## Ag5RhPt2 (space group P3m1)
GGA-PBEsol results
electronic density of states near the Fermi level (within about 0.2 eV): 0.721 states/eV per atom
spin polarisation in the vicinity of the Fermi level: -5.75 %

## Mg3Cd3S4Se2 (space group P3m1), +3% equibiaxial strain in (0001), other strain components zero
HSE results
average electron effective mass: 0.20 m_e

## C3H20N4O10 (space group Fmm2), at 3 GPa
r2SCAN+D3(BJ)-ATM results
calculated lowest direct band-gap energy E_dir: 5.828 eV

## La2RuAlO6 (space group R-3)
WC results
electronic density of states near the Fermi level (within about 0.2 eV): 0.462 states/eV per atom
spin polarisation in the vicinity of the Fermi level: -84.64 %
highest spin magnetic moment among all atomic sites: 0.668 μB

## PtRuGeSi (space group Pm)
r²SCAN results
mean Ru-site bond distance (CN = 10): 2.679 angstrom

## Ba3ZrTi2O9 (space group Amm2)
r²SCAN results
largest Zr–ligand distance in the first coordination shell: 2.127 angstrom

## ScCu2O4 (space group I41/a)
GGA-PBEsol results
S-wave velocity of the polycrystalline material: 3.195 km/s
θ_D from the mean sound velocity: 501.1 K

## Ag2BiGaS4 (space group I-42m)
HSE results
calculated energy gap: 1.30 eV

## C7H7ClO4 (space group P-1), P = 0.5 GPa
r2SCAN+D3(BJ) results
V/N: 9.6 Å3/atom
measured: C7H7ClO4 (P-1) at ambient pressure: volume = 10.36 Å³/atom (120 K, diffraction)

## Hf5P4 (space group I4/m)
PET-OMAD-S (machine-learned potential) results
ΔE_f: -1.01 eV atom⁻¹

## AgSeO3 (space group P21/m)
EV93 results
calculated energy gap: 0.85 eV

## SnMg2F6 (space group P-62m), uniaxial [0001] strain of +0.5%
GGA-PBEsol results
lattice constant a: 5.095 angstrom
c: 5.434 angstrom
D_calc: 3.824 g/cc
mean NN distance: 2.054 angstrom
minimum distance from Sn to its nearest neighbors: 2.443 angstrom
largest Sn–ligand distance in the first coordination shell: 2.443 angstrom

## MgLaCu (space group C2/m), P = 2 GPa
r²SCAN results
V/N: 23.6 Å3/atom

## VRuCoAl (space group P4mm), on the lattice of VRuCoGa
mBEEF results
total magnetic moment per atom: 0.29 μB per atom

## C11H6ClO3P (space group P-1), at 1.5 GPa
r2SCAN+D3(BJ) results
lowest optical-branch frequency at the BZ center (negative for an imaginary mode): 45.44 cm⁻¹

## ordered Cs0.5Rb0.5NaCdO2 (space group C2), +2.4% equibiaxial strain in (001), other strain components zero
GGA-PBEsol results
average electron effective mass: 0.30 m_e

## Ca2MnS3 (space group C2/m), P = 6 GPa
TASK results
total magnetic moment per atom: 0.00 μB per atom

## La2Si2O7 (space group C2/m)
GGA-PBEsol results
remark: doubtful
hole effective mass m_h* harmonically averaged over directions: 1.267 m_e

## NbMo2Se4Te2 (space group P3m1)
TM results
remark: doubtful: it includes the strain energy of another functional's geometry
ΔE_f: -0.64 eV atom⁻¹

## ZnTe (space group P42/mnm)
r²SCAN results
calculated energy gap: 1.91 eV
measured: ZnTe (zincblende, F-43m): band gap = 2.3 eV

## ZrVSi2O7 (space group C2), opposite spins on successive (110) layers
GGA-PBEsol results
total magnetic moment per atom: 0.00 μB per atom

## TiSi3TaC5 (space group P3m1)
MACE-MPA-0 (machine-learned potential) results
ΔE_f: -0.16 eV atom⁻¹

## CuZn2P2O8 (space group P-1), -2.4% biaxial strain in the (100) plane
GGA-PBEsol results
V/N: 10.8 Å3/atom

## C2Cl16Si6 (space group P-1), at 3 GPa
LDA results
average electron effective mass: 1.04 m_e